- Li2PtS2 in No. 71: r²SCAN+D4 E_f -1.00 eV/atom
- Rh2MoO6 in No. 162: r2SCAN E_f -1.38 eV/atom
- Ag2Mn3O8 in No. 12: PBE density 5.58 g cm⁻³, E_compound − E_competing phases 52 meV/atom, atomization energy per atom 4.39 eV/atom, DOS at EF 0.27 per eV per atom
- Cu2Nb3S6 in No. 8: PBE atomic volume 17.8 Å³/atom
- Li2Ag3Ni2F10 in No. 139: r²SCAN+U (remark: the magnetic order is undecided) magnetization M 0.06 Bohr magnetons per atom
- Nb3AuH2 in No. 40: r2SCAN E_f -0.20 eV/atom
- CaFeO2Cl in No. 12: r²SCAN+U atomic volume 16.3 Å³/atom [lab value: volume 16.21 Å³/atom (diffraction)]
- NaCdAs in Pnma: PBE E_f -0.39 eV/atom